First-principles data

GGA-PBEsol predicts that Te_i^{0} in GaSc4SeTe2 (P2/m, monoclinic) (32-atom supercell) (remark: doubtful: a label or description may not fit the structure that was computed) has a N(E) within ~0.4 eV of EF of 0.476 states/eV per atom. GGA-PBEsol gives Ti_Al^{0} (site 2 of 3) in Al5CuTi6 (Cmmm, orthorhombic) (36-atom supercell) a N(E) within ~0.4 eV of EF of 0.957 states/eV per atom. When CeGe2Ru2 (I4/mmm) is measured, the ordered moment is 1.98 μB (for Ce, 1.5 K, neutron powder diffraction). PBEsol+SOC predicts that CeGe2Ru2 (I4/mmm, tetragonal) has a N(E) within ~0.4 eV of EF of 1.532 states/eV per atom, a maximum atom-resolved spin moment of 0.464 μB and a largest absolute orbital contribution to an atom's magnetic moment of 0.445 μB. HSE predicts that K substituting for Ba in BaMnAl3 (Pm-3m) (1 in 8) has a N(E) within ~0.4 eV of EF of 0.308 states/eV per atom. HSE gives V_S^{0} (site 2 of 2) in CS4Se3Y8 (R-3m, rhombohedral) (32-atom supercell) a N(E) within ~0.4 eV of EF of 0.325 states/eV per atom. optB88-vdW gives Li_Si in Co3Si (P6_3/mmc, hexagonal) (25% Li substitution) a N(E) within ~0.4 eV of EF of 1.320 states/eV per atom, a spin polarization near the Fermi level of -53.53 %, a M_tot per cell of 13.9 μB and a maximum atom-resolved spin moment of 1.397 μB. LDA predicts that Ba3MnO6Sb2 (P-3m1, trigonal) has a N(E) within ~0.4 eV of EF of 0.203 states/eV per atom, a spin polarization near the Fermi level of 17.04 % and a maximum atom-resolved spin moment of 3.983 μB. GGA-PBEsol predicts that Na substituting for K in KTiF2Cl2 (P4/mmm) (1 in 4) has a N(E) within ~0.4 eV of EF of 0.397 states/eV per atom, a spin polarization near the Fermi level of 95.11 %, a M_tot per cell of 4 μB and a maximum atom-resolved spin moment of 0.743 μB.